Ga2SnGeS6 (Fdd2): theory against experiment

Volume
- expt.: 23.79 Å³/atom (298 K, diffraction)
- calculated, PBE: 25.38 Å³/atom
- calculated, rev-vdW-DF2: 23.83 Å³/atom
- calculated, r2SCANh: 24.34 Å³/atom
- calculated, r2SCAN+D4: 23.74 Å³/atom
- calculated, optB88-vdW: 24.18 Å³/atom
- calculated, r2SCAN: 24.44 Å³/atom
- calculated, HSEsol: 23.55 Å³/atom
- calculated, LDA: 22.32 Å³/atom
- calculated, SCAN: 24.26 Å³/atom
- calculated, HSE06: 24.78 Å³/atom
- calculated, rVV10: 24.39 Å³/atom
- calculated, BEEF-vdW: 25.61 Å³/atom
- calculated, PBE0: 24.73 Å³/atom
- calculated, PBEsol: 23.44 Å³/atom

Density
- expt.: 3.651 g/cm³ (orthorhombic, calculated from X-ray cell)
- calculated, r2SCAN+rVV10: 3.68 g/cm³